{"compound": "ZrSrP2O8", "space_group": "P-1, #2", "method": "DD-RSH-CAM", "computed largest energy gap near the Fermi level [eV]": 8.490, "computed HOMO-LUMO energy gap ΔEHL [eV]": 8.490}
{"compound": "In3BiTe6", "system": "2D form", "method": "r2SCAN", "computed largest energy gap near the Fermi level [eV]": 0.383, "computed HOMO-LUMO energy gap ΔEHL [eV]": 0.383}
{"compound": "Zn2MgTe3", "space_group": "P21, #4", "system": "calcium-on-magnesium substitution (CaMg), substitution level 1/4", "method": "HSE06", "computed largest energy gap near the Fermi level [eV]": 2.368, "computed HOMO-LUMO energy gap ΔEHL [eV]": 2.368}
{"compound": "HfSn4Se10", "space_group": "C2/m", "system": "Sb substituting for Se (site 4 of 5), 1 in 20", "method": "HSE06+D3(BJ)", "computed largest energy gap near the Fermi level [eV]": 0.213, "computed HOMO-LUMO energy gap ΔEHL [eV]": 0.000}
{"compound": "TaSrNO2", "space_group": "P4mm, #99", "system": "neutral vacant strontium site (VSr), calculated in a cell of 30 atoms", "method": "DD-RSH-CAM", "computed largest energy gap near the Fermi level [eV]": 1.639, "computed HOMO-LUMO energy gap ΔEHL [eV]": 0.830, "max. atomic spin moment ms [μB]": 0.618, "lab value": "undoped TaSrNO2 (perovskite, I4/mcm): optical gap = 2.1 eV (powder, 298 K, diffuse reflectance onset)"}
{"compound": "ordered ZnS0.8Te0.2", "space_group": "I-4, #82", "method": "r2SCAN+D3(BJ)-ATM", "computed largest energy gap near the Fermi level [eV]": 2.370, "computed HOMO-LUMO energy gap ΔEHL [eV]": 2.370}
{"compound": "Sr3Cd2P4", "space_group": "C2/m", "method": "HSE06", "computed largest energy gap near the Fermi level [eV]": 0.299, "computed HOMO-LUMO energy gap ΔEHL [eV]": 0.299}
{"compound": "potassium monoferrite", "space_group": "I-42d, #122", "method": "B3PW91", "computed largest energy gap near the Fermi level [eV]": 4.519, "computed HOMO-LUMO energy gap ΔEHL [eV]": 4.519, "max. atomic spin moment ms [μB]": 3.912, "lab value": "KFeO2 (Pbca): ordered moment = 3.91 μB (for Fe)"}
{"compound": "ordered Na0.5Li0.5HS", "space_group": "C2, #5", "system": "neutral vacant sulfur site (VS), calculated in a cell of 24 atoms", "method": "HISS", "computed largest energy gap near the Fermi level [eV]": 5.063, "computed HOMO-LUMO energy gap ΔEHL [eV]": 5.063}
{"compound": "ordered In0.5Ga0.5S0.25Se0.75", "space_group": "Pm, #6", "method": "LDA", "computed largest energy gap near the Fermi level [eV]": 0.494, "computed HOMO-LUMO energy gap ΔEHL [eV]": 0.494}
{"compound": "MnCs3O3", "space_group": "P1, #1", "system": "barium-on-cesium substitution (BaCs) (5-fold site), substitution level 1/12", "method": "HISS", "computed largest energy gap near the Fermi level [eV]": 2.385, "computed HOMO-LUMO energy gap ΔEHL [eV]": 1.087, "net spin magnetic moment per cell [μB]": 1, "max. atomic spin moment ms [μB]": 3.369}
{"compound": "germanium", "space_group": "P-3m1, #164", "method": "HSE06", "computed largest energy gap near the Fermi level [eV]": 0.394, "computed HOMO-LUMO energy gap ΔEHL [eV]": 0.394}
{"compound": "PbN2S2", "space_group": "P212121, #19", "method": "mBEEF", "computed largest energy gap near the Fermi level [eV]": 1.204, "computed HOMO-LUMO energy gap ΔEHL [eV]": 1.204}
{"compound": "zinc-blende InP", "space_group": "F-43m", "system": "Te substituting for In, 1 in 16", "method": "HSE06", "computed largest energy gap near the Fermi level [eV]": 0.995, "computed HOMO-LUMO energy gap ΔEHL [eV]": 0.000, "lab value": "undoped InP (cubic (-43m), F-43m): band gap = 1.35 eV"}
{"compound": "Zn3Sr2O5", "space_group": "Immm, #71", "method": "HSEsol", "computed largest energy gap near the Fermi level [eV]": 1.929, "computed HOMO-LUMO energy gap ΔEHL [eV]": 1.929}
{"compound": "CdPb5Se3Te3", "space_group": "P3m1, #156", "system": "neutral vacant tellurium site (VTe) (site 1 of 3), calculated in a cell of 36 atoms", "method": "LDA", "remark": "doubtful", "computed largest energy gap near the Fermi level [eV]": 0.245}
{"compound": "chalcopyrite zinc tin diphosphide", "space_group": "I-42d, #122", "method": "HSE06", "computed largest energy gap near the Fermi level [eV]": 1.758, "computed HOMO-LUMO energy gap ΔEHL [eV]": 1.758, "lab value": "band gap = 1.66 eV (chalcopyrite, at Γ)"}
{"compound": "MgPb2SSe2", "space_group": "P3m1", "method": "LDA", "remark": "doubtful: the cell isn't fully relaxed", "computed largest energy gap near the Fermi level [eV]": 0.285, "computed HOMO-LUMO energy gap ΔEHL [eV]": 0.285}
{"compound": "zinc diarsenide", "space_group": "I4122, #98", "system": "neutral native arsenic interstitial (As(i)), calculated in a cell of 24 atoms", "method": "HSE06", "computed largest energy gap near the Fermi level [eV]": 0.614, "computed HOMO-LUMO energy gap ΔEHL [eV]": 0.000, "lab value": "undoped ZnAs2 (P21/c): band gap = 0.9 eV (298 K)"}
{"compound": "In2Ba3O5Se", "space_group": "P4/mmm, #123", "system": "neutral copper interstitial (Cu(i)), calculated in a cell of 33 atoms", "method": "HSE06", "computed largest energy gap near the Fermi level [eV]": 1.647, "computed HOMO-LUMO energy gap ΔEHL [eV]": 0.000}
{"compound": "InPS2Se2", "space_group": "P1, #1", "system": "chlorine-on-sulfur substitution (ClS) (site 1 of 2), substitution level 1/12", "method": "r2SCAN", "remark": "doubtful", "computed largest energy gap near the Fermi level [eV]": 0.890}
{"compound": "Pb4Sn4SeTe7", "space_group": "Cm", "method": "vdW-DF-cx", "remark": "doubtful: the cell may not be fully relaxed", "computed largest energy gap near the Fermi level [eV]": 0.239, "computed HOMO-LUMO energy gap ΔEHL [eV]": 0.239}
{"compound": "InGa6P7", "space_group": "P1", "system": "Ge substituting for Ga (site 2 of 3), 1 in 12", "method": "BLYP+D3(BJ)", "computed largest energy gap near the Fermi level [eV]": 1.093, "computed HOMO-LUMO energy gap ΔEHL [eV]": 0.000}
{"compound": "BeHgGeSe4", "space_group": "I-4", "system": "In substituting for Ge, 1 in 5", "method": "HSE06", "computed largest energy gap near the Fermi level [eV]": 1.597, "computed HOMO-LUMO energy gap ΔEHL [eV]": 0.000}